2H delafossite AlCuO2 / DFT (PBE) / mean electronic relative permittivity: 5.669 [lab value: AlCuO2 (R-3m): electronic permittivity 5.1 (single crystal, in the basal plane, fit to refractive-index dispersion from interference fringes)]
CdZnS2 (space group P3m1), +3% biaxial strain in the (0001) plane / DFT (PBE) (remark: doubtful) / mean electronic relative permittivity: 6.136 / long-wavelength refractive index (mean over directions): 2.477
orthorhombic perovskite TiBaO3 / DFT (PBEsol) / mean electronic relative permittivity: 6.244 / long-wavelength refractive index (mean over directions): 2.499 [lab value: refractive index 2.395 (orthorhombic, at 589 nm, least principal value); TiBaO3 (P4mm): electronic permittivity 5.8 (from n squared)]
Ga2AlAs3 (space group P3m1) / DFT-LDA (remark: doubtful) / mean electronic relative permittivity: 12.74 / long-wavelength refractive index (mean over directions): 3.570